Computed values

TaTiRu3Co3 in P4mm was studied in optB88-vdW, where its theoretical bandgap equals 0.00 eV.
Within HSE06@PBE, SnCO4 in I-4 is found to have a theoretical bandgap of 4.33 eV.
Within HSE06@PBE, the (100) face of tantala (Ta2O5) in Cmmm (7.7 Å thick) is found to have a theoretical bandgap of 4.40 eV. Experiment gives bulk Ta2O5 (orthorhombic) a band gap of 4.1 eV.
Within r²SCAN, the (010) face of orthorhombic silver sulphate (5.7 Å thick) is found to have a theoretical bandgap of 1.89 eV. As measured, bulk Ag2SO4 (orthorhombic, Fddd) has a band gap of 3.86 eV (powder, 300 K, UV-vis-NIR diffuse reflectance).